ScNb3(PO4)6 [No. 146], free holes by HSE06 with spin–orbit coupling (remark: The holes are so heavy that they may hop rather than move in bands, which the calculation assumes) → S (300 K, doping 1e+18 cm⁻³) 766 uV/K, S (300 K, doping 1e+19 cm⁻³) 568 uV/K, S (300 K, doping 1e+20 cm⁻³) 369 uV/K, S (300 K, doping 1e+21 cm⁻³) 167 uV/K
HfTiO4 [No. 2] by r²SCAN → mean optical dielectric constant 5.30, average total dielectric constant (electronic + ionic) 23.7, average polar optical phonon energy ħω_po 82 meV, mean phonon energy 48 meV; vs observed: HfTiO4 (alloy, Pbcn): static permittivity 33 (293 K, dielectric measurement at 1 kHz)